Calculated properties

When hexagonal Ti6AlSi (P-6m2) is calculated with DFT (r2SCAN), the G is 43.5 GPa, the E is 117 GPa, the ν is 0.35, the density ρ is 4.44 g/cm3, the bulk modulus B is 130 GPa and the universal anisotropy is 3.1. When trigonal YMgCo2Ge2 (P-3m1) is calculated with DFT (r2SCAN), the G is 65.6 GPa, the E is 163 GPa, the ν is 0.24, the density ρ is 6.42 g/cm3, the bulk modulus B is 103 GPa and the universal anisotropy is 1.0. We ran r²SCAN+rVV10 on monoclinic As2O2Cl6 (P21/c) and found that its G is 7.5 GPa, its E is 18.4 GPa, its ν is 0.23, its density ρ is 2.85 g/cm3, its bulk modulus B is 11.2 GPa and its universal anisotropy is 0.47. We ran DFT (r2SCAN) on Y6PdZn (I4/mmm) and found that its G is 27.2 GPa, its E is 69.4 GPa, its ν is 0.27, its density ρ is 5.22 g/cm3, its bulk modulus B is 51.1 GPa and its universal anisotropy is 0.46. Experimentally, SiC (6H, P63mc) has a density of 3.21 g/cm³ (calculated from cell, X-ray). Experimentally, SiC (phase not stated) has a shear modulus of 192 GPa and a Young's modulus of 480 GPa (whisker). Experimentally, SiC (zinc blende (3C, beta), F-43m) has a bulk modulus of 225 GPa (quoted earlier experiment). Experimentally, SiC (α (mainly 6H), P63mc) has a Poisson's ratio of 0.16 (ceramic, hot-pressed, Al-based sintering aid, ultrasonic wave speeds). We ran DFT (r2SCAN) on 10H-silicon carbide (P3m1) and found that its G is 203 GPa, its E is 469 GPa, its ν is 0.16, its density ρ is 3.22 g/cm3, its bulk modulus B is 228 GPa and its universal anisotropy is 0.12. We ran DFT (r2SCAN) on hexagonal Zr3CoNiAuAl3 (P-6) and found that its G is 77.0 GPa, its E is 196 GPa, its ν is 0.27, its density ρ is 7.41 g/cm3, its bulk modulus B is 141 GPa and its universal anisotropy is 0.64. We ran DFT (r2SCAN) on tetragonal Cu3Ag (P4/mmm) and found that its G is 44.2 GPa, its E is 120 GPa, its ν is 0.36, its density ρ is 9.57 g/cm3, its bulk modulus B is 141 GPa and its universal anisotropy is 2.2. When orthorhombic CaPtSb (Pnma) is calculated with DFT (r2SCAN), the G is 40.2 GPa, the E is 105 GPa, the ν is 0.31, the density ρ is 8.85 g/cm3, the bulk modulus B is 88.8 GPa and the universal anisotropy is 0.28. We ran DFT (r2SCAN) on orthorhombic Ti4Ga3Al (Pmmm) and found that its G is 80.8 GPa, its E is 200 GPa, its ν is 0.24, its density ρ is 5.70 g/cm3, its bulk modulus B is 127 GPa and its universal anisotropy is 0.60. We ran DFT (r2SCAN) on trigonal Ga2Al4O9 (P-3c1) and found that its G is 140 GPa, its E is 354 GPa, its ν is 0.26, its density ρ is 4.88 g/cm3, its bulk modulus B is 249 GPa and its universal anisotropy is 0.21. When orthorhombic Ca7Pd2Au2 (Imm2) is calculated with DFT (r2SCAN), the G is 16.1 GPa, the E is 42.6 GPa, the ν is 0.32, the density ρ is 4.83 g/cm3, the bulk modulus B is 40.2 GPa and the universal anisotropy is 0.56. Experimentally, K2AlF5 (K2AlF5-3, orthorhombic Pbcn) has a density of 2.97 g/cm³ (single crystal, 293 K, X-ray density, single-crystal X-ray diffraction). When K2AlF5 (P4/mmm) is calculated with DFT (r2SCAN), the G is 18.1 GPa, the E is 45.5 GPa, the ν is 0.26, the density ρ is 2.59 g/cm3, the bulk modulus B is 28.4 GPa and the universal anisotropy is 1.7. When orthorhombic MgCu5Ga7 (Imm2) is calculated with DFT (r2SCAN), the G is 41.3 GPa, the E is 109 GPa, the ν is 0.32, the density ρ is 7.29 g/cm3, the bulk modulus B is 101 GPa and the universal anisotropy is 0.02. When Nb4V2Si5 (Ibam) is calculated with DFT (r2SCAN), the G is 130 GPa, the E is 322 GPa, the ν is 0.24, the density ρ is 6.35 g/cm3, the bulk modulus B is 203 GPa and the universal anisotropy is 0.08. When tetragonal Mo2Rh9Zn (P4/mmm) is calculated with DFT (r2SCAN), the G is 139 GPa, the E is 354 GPa, the ν is 0.28, the density ρ is 11.8 g/cm3, the bulk modulus B is 264 GPa and the universal anisotropy is 0.32. When tetragonal BaRhIrAs2 (I-4m2) is calculated with DFT (r2SCAN), the G is 46.3 GPa, the E is 119 GPa, the ν is 0.28, the density ρ is 9.02 g/cm3, the bulk modulus B is 86.9 GPa and the universal anisotropy is 0.79. We ran DFT (r2SCAN) on Ba5Sn4 (C2/m) and found that its G is 17.0 GPa, its E is 42.0 GPa, its ν is 0.24, its density ρ is 5.20 g/cm3, its bulk modulus B is 25.4 GPa and its universal anisotropy is 0.78. We ran DFT (r2SCAN) on orthorhombic Hf2CuSi4 (Cmcm) and found that its G is 100 GPa, its E is 242 GPa, its ν is 0.21, its density ρ is 8.15 g/cm3, its bulk modulus B is 138 GPa and its universal anisotropy is 0.41. We ran r²SCAN+U on trigonal K3V3O8 (P-3m1) and found that its G is 36.1 GPa, its E is 90.3 GPa, its ν is 0.25, its density ρ is 3.25 g/cm3, its bulk modulus B is 58.3 GPa and its universal anisotropy is 1.4. We ran DFT (r2SCAN) on orthorhombic Y2Zn3 (Cmcm) and found that its G is 38.5 GPa, its E is 97.3 GPa, its ν is 0.26, its density ρ is 5.80 g/cm3, its bulk modulus B is 67.1 GPa and its universal anisotropy is 0.48. We ran DFT (r2SCAN) on orthorhombic IrAl2 (Cmcm) and found that its G is 98.5 GPa, its E is 250 GPa, its ν is 0.27, its density ρ is 9.03 g/cm3, its bulk modulus B is 182 GPa and its universal anisotropy is 0.23. When Mg2CdS3 (Fdd2) is calculated with DFT (r2SCAN), the G is 19.7 GPa, the E is 53.4 GPa, the ν is 0.35, the density ρ is 3.03 g/cm3, the bulk modulus B is 59.8 GPa and the universal anisotropy is 1.3. When La2SF4 (R-3m) is calculated with DFT (r2SCAN), the G is 45.0 GPa, the E is 118 GPa, the ν is 0.31, the density ρ is 5.65 g/cm3, the bulk modulus B is 102 GPa and the universal anisotropy is 0.49. When C12H12N2O2 (P21/c) is calculated with r²SCAN+rVV10, the G is 7.5 GPa, the E is 19.2 GPa, the ν is 0.28, the density ρ is 1.52 g/cm3, the bulk modulus B is 14.0 GPa and the universal anisotropy is 2.0.